DFT results

With HSE06, we obtain for V2Ti2CN (Pm) a theoretical VBM–CBM gap of 0.00 eV.

With LDA, we obtain for BaCaAg4S4 (C2/m) a heat of formation of -1.05 eV/atom.

Calculations on FeCo4Mn (P6/mmm) with MEAM (force field) yield an atomic volume of 11.3 Å^3/atom.

Calculations on MnFeB2 (Amm2) (+1.5% biaxial strain in the (001) plane) with HISS yield an atomic volume of 8.9 Å^3/atom.

Calculations on rock-salt ZrN (Fm-3m) (+3% biaxial strain in the (111) plane) with r²SCAN yield an in-plane ρ_0 × λ (⊥ c) of 7.151 10⁻¹⁶ Ω m², a c-axis resistivity–mean free path product of 7.024 10⁻¹⁶ Ω m², an energy relative to the unstrained structure of 28.40 meV/atom and an average in-plane stress (σ_xx + σ_yy)/2 (tensile > 0) of 12.68 GPa.

With r²SCAN, we obtain for Sc3Ir3Rh3Al2Ga (Imm2) an atomic volume of 14.9 Å^3/atom.

With HSE06, we obtain for MgZr4Ag (P4/mmm) a heat of formation of -0.05 eV/atom.

In experiments on PdTe2 (P-3m1), the band gap is 0 eV (a metal, no gap). With HSE06+D3(BJ), we obtain for CdI2-type PdTe2 a theoretical VBM–CBM gap of 0.00 eV.

With HSE06, we obtain for La2LuAlS6 (R3) a theoretical VBM–CBM gap of 3.09 eV.

With optB88-vdW, we obtain for ZnY2ScN (P4/mmm) a N(E) within ~0.2 eV of E_F of 0.765 states/eV per atom.

Calculations on LaTaGe (P4/nmm) with r²SCAN yield an atomic volume of 23.5 Å^3/atom.

With AM05, we obtain for Mg3Hf3Cu3ZnIn2 (Imm2) (remark: doubtful: it includes the strain energy of another functional's geometry) a heat of formation of -0.07 eV/atom.